Simulation summary

Within PBEsol, ordered Mg$_{0.75}$Cd$_{0.25}$O (R$\bar{3}$m) is found to have a volume of 10.3 Å³ per atom.
Within MACE-MPA-0 (machine-learned potential), Ag$_{8}$Ta (I4/mmm) (external pressure of 2 GPa) is found to have a volume of 17.8 Å³ per atom.
Within HSE06, Y4AsSb2Se (Imma) (Imma order with 62% unlike pairs) (remark: doubtful: it includes the strain energy of another functional's geometry) is found to have a formation energy of -1.65 eV per atom.
Within r2SCAN, Co$_{7}$Zr (Fm$\bar{3}$m) is found to have a calculated band gap of 0.00 eV.
Al$_{7}$As$_{7}$BiIn (Cm) was studied in HSE06, where its calculated smallest direct gap equals 1.446 eV.
Within r2SCAN, Co2Pd2Cu (I4mm) is found to have a volume of 12.7 Å³ per atom.
Cs5AuO2Te (P4/mmm) (+1.5% uniaxial strain along [001]) was studied in HSE06, where its calculated band gap equals 2.17 eV.
Within r²SCAN+SOC, Li3VO4 (I-43m) is found to have a volume of 8.3 Å³ per atom. In experiments on Li3VO4 (Pmn21), the volume is 10.65 Å³/atom (diffraction).
Ir$_{5}$Ni$_{2}$Pt$_{3}$ (Cm) (ordered Cm structure with 50% unlike-atom pairs) was studied in PET-OMat-S (machine-learned potential), where its volume equals 14.2 Å³ per atom.
Within r2SCAN, SrAl2As2 (R-3m) is found to have a formation energy of -0.82 eV per atom.
Hf$_{2}$O$_{7}$Sc$_{2}$ (Fd$\bar{3}$m) was studied in r2SCAN (remark: doubtful), where its hole mass (harmonic mean over directions) equals 1.102 m_e.
Ag$_{5}$Cu$_{3}$ (P2/m) (+1.6% biaxial strain in (001), no Poisson relaxation) was studied in EAM (force field), where its energy relative to the unstrained cell equals 6.194 meV/atom and its mean in-plane stress, positive in tension equals 3.896 GPa.
Within PBEsol, Pb$_{3}$S$_{6}$Sn$_{2}$Zn (C2/m) is found to have a mean distance from the Zn site to its 6 nearest neighbours of 2.638 Å.
GeNb$_{2}$Pd$_{2}$Si (Pmc2$_{1}$) was studied in r2SCAN, where its formation energy equals -0.62 eV per atom.
Co$_{8}$Nb$_{3}$Zn (P3m1) was studied in PET-OMat-S (machine-learned potential), where its elastic constant C44 equals 60.95 GPa, its Poisson's ratio (Hill average) equals 0.314, its longitudinal speed of sound in a polycrystal equals 5.799 km/s, its transverse speed of sound in a polycrystal equals 3.019 km/s and its elastic Debye temperature equals 433.6 K.
L12 Rh$_{3}$Ta was studied in LDA, where its bulk modulus equals 315 GPa.
Within WC, Au$_{2}$InPd (P3m1) is found to have a volume of 17.8 Å³ per atom.
α-I$_{3}$Ru (R$\bar{3}$) was studied in rev-vdW-DF2, where its density of states within about 0.2 eV of the Fermi level equals 1.203 states/eV per atom.
AgAlCu (Imma) was studied in r2SCAN, where its volume equals 14.5 Å³ per atom.
CsPo (Pbam) (+3% biaxial strain in (001), no Poisson relaxation) was studied in HSE06, where its calculated smallest direct gap equals 1.349 eV, its energy relative to the unstrained cell equals 4.444 meV/atom and its mean in-plane stress, positive in tension equals 0.506 GPa.
Within r²SCAN+rVV10, N$_{2}$Sc$_{4}$Te$_{3}$ (Pnma) (ε_[100] = +3%, uniaxial) is found to have a volume of 22.7 Å³ per atom.
Within PBEsol, CCuN (P6mm) is found to have a hole mass (harmonic mean over directions) of 2.094 m_e.
Cu$_{2}$Se$_{5}$Sr$_{2}$Zr (C2/m) (ε_[010] = +1.5%, uniaxial) was studied in r2SCAN, where its longest distance from Cu to its first shell of neighbours equals 2.455 Å and its mean transverse strain equals -0.381 %.
Si$_{5}$Sn$_{2}$ (R3m) was studied in GFN1-xTB (tight binding), where its volume equals 24.8 Å³ per atom.
Mg$_{4}$NiO$_{5}$ (C2/m) (↑↑↓) was studied in HSE06, where its largest spin moment on one atom equals 1.701 μB and its energy relative to the parallel start equals 2.954 meV per Ni atom.
Mg$_{2}$O$_{5}$Sc$_{2}$ (P6$_{3}$/mmc) was studied in r²SCANh, where its calculated band gap equals 4.28 eV.
Within optB88-vdW, AlN$_{7}$Sc$_{6}$ (I4/mmm) (remark: doubtful: the gap is so narrow that the bands may be crossed or inverted) is found to have a calculated smallest direct gap of 0.069 eV.
Au$_{3}$KS$_{2}$ (R$\bar{3}$m) was studied in vdW-DF-C09, where its volume equals 21.5 Å³ per atom.
Hf$_{3}$Sn (Pm$\bar{3}$m) was studied in HSE06, where its formation energy equals -0.25 eV per atom.
Within rev-vdW-DF2, Cl$_{4}$Si (I$\bar{4}$3m) (external pressure of 0.5 GPa) is found to have a hole mass (harmonic mean over directions) of 1.791 m_e and a median energy of the optical transitions of 9.872 eV.
Within MACE-MPA-0 (machine-learned potential), Al$_{2}$Ga$_{5}$P$_{3}$Sb$_{4}$ (R3m) (+3% (0001) biaxial strain) is found to have an energy relative to the unstrained cell of 16.84 meV/atom and a mean in-plane stress, positive in tension of 3.362 GPa.
CsAlSe2O8 (P-3m1) (at 8 GPa) was studied in CHGNet 0.3.0 (machine-learned potential), where its volume equals 14.9 Å³ per atom.